PET-OMAD-S (machine-learned potential) gives Hf3 N8 Si3 (P-6, no. 174) a volume of 13.4 Å³/atom.

SCAN gives CoPtAgAl (P4mm) (remark: doubtful: it includes the strain energy of another functional's geometry) a formation energy of -0.20 eV/atom.

PBE gives H1 In1 O2 (Pmn2_1, no. 31) (biaxial ε_∥ = -3.6%, (001) plane) a lowest optical phonon at the zone centre (negative if imaginary) of 102.0 cm⁻¹, a mean electronic relative permittivity of 4.200 and a long-wavelength refractive index (mean over directions) of 2.049.

r2SCAN gives buetschliite (K2CaC2O6) (remark: doubtful) a hole mass (harmonic mean over directions) of 2.293 m_e.

GFN1-xTB (tight binding) gives ordered W0.5Mo0.5S2 (P-6m2, no. 187) (biaxial ε_∥ = +1%, (0001) plane) (remark: doubtful: it relaxed to a cell whose proportions differ from the given one's by over 8%) a mean electron effective mass of 0.81 m_e.

LDA gives an isolated sheet of Ge2 Sc2 Se5 a mean electron effective mass of 0.17 m_e.

r2SCAN gives In3 Mg1 (Pm-3m, no. 221) a formation energy of -0.06 eV/atom.

WC predicts that ordered GaP0.5As0.5 (Cm, no. 8) has a volume of 21.8 Å³/atom.

GFN1-xTB (tight binding) gives Si2CGe (P3m1) (-1.5% biaxial strain in the (0001) plane) a computed band gap of 0.00 eV.

PBE0@PBE gives Al2 Ga1 N3 (Cmc2_1, no. 36) (sheared by +3% between the [010] and [100] axes) a computed smallest direct gap of 5.412 eV. Measurements on Al2 Ga1 N3 (alloy, P63mc) find a band gap of 4.87 eV (film, optical transmittance and reflectance).

mBJ predicts that Be1 O2 Zn1 (I-42d, no. 122) has a computed smallest direct gap of 4.613 eV.

PBE predicts that In1 La2 O6 Sc1 (Fm-3m, no. 225) has a volume of 14.0 Å³/atom.

PBE predicts that Ba1 Bi1 Co2 Sb1 (P4/nmm, no. 129) has a net magnetic moment of 0.00 μB/atom.

PBEsol predicts that Bi1 O3 Rb1 (Pm-3m, no. 221) (-1.6% axial strain in the [110] direction) has a density of 7.395 g/cm³, a mean distance to the nearest neighbour of 2.294 Å, a shortest distance from Bi to its first shell of neighbours of 2.122 Å, a longest distance from Bi to its first shell of neighbours of 2.135 Å and a mean transverse strain of 0.401 %.

PET-MAD-S 1.6 (machine-learned potential) predicts that In6P5As (Cm) (+2% uniaxial strain along [001]) has a volume of 26.4 Å³/atom.

PET-MAD-S 1.6 (machine-learned potential) gives Ga6 In1 Sb7 (R3m, no. 160) a bulk modulus of 47 GPa.